Simulation summary

HISS+SOC gives rhombohedral BiInS₃ (space group R3m) (on the lattice of BiInSe3) a theoretical minimum direct energy gap of 1.693 eV. In the lab, BiInS3 (Pnma) shows a band gap of 1.3 eV (film, 500 nm, optical absorption). evGW0@PBEsol predicts that tetragonal Cd₅OTe₄ (space group I4̄m2) (-1.2% uniaxial strain along [001]) has a theoretical minimum direct energy gap of 1.069 eV. DFT-PBEsol gives rhombohedral Sc₆WO₁₂ (space group R3̄) (+1% uniaxial strain along [1-100]) a theoretical minimum direct energy gap of 3.294 eV. DFT-HSE06 predicts that SrTaH7 (space group P21/m) (at 12 GPa) has a theoretical minimum direct energy gap of 2.048 eV. r2SCAN+rVV10 predicts that triclinic PtSCl₂ (space group P1̄) (-2.4% biaxial strain in the (100) plane) has a theoretical minimum direct energy gap of 2.115 eV. DFT-r2SCAN gives Ag3TiF7 (space group R3m) a theoretical minimum direct energy gap of 1.986 eV. HSE06+D3(BJ) predicts that monoclinic bismuth selenochloride (space group P2₁/m) has a theoretical minimum direct energy gap of 2.279 eV and a median of the energy distribution of optical transitions of 4.991 eV. DD-RSH-CAM predicts that InNbO4 (space group P2/c) (+2% biaxial strain in the (001) plane, other dimensions held) has a theoretical minimum direct energy gap of 5.823 eV. DFT (LDA) predicts that tetragonal LiCuGa₂Te₄ (space group I4̄2m) (remark: doubtful: the gap is so narrow that the bands may be crossed or inverted) has a theoretical minimum direct energy gap of 0.114 eV. DFT-HSE06 gives rhombohedral Ba₃Sc₄O₉ (space group R3̄) (-1% biaxial strain in the (0001) plane) (remark: doubtful: the cell's symmetry or starting geometry may have kept it from a lower structure) a theoretical minimum direct energy gap of 5.313 eV. MGGAC gives triclinic C₄H₆Cl₁₀Ge₄ (space group P1̄) (on the lattice of C4H6Cl10Si4) a theoretical minimum direct energy gap of 5.142 eV. GW (G0W0 from r2SCAN) predicts that rhombohedral sulfur (at 0.5 GPa) has a theoretical minimum direct energy gap of 3.980 eV.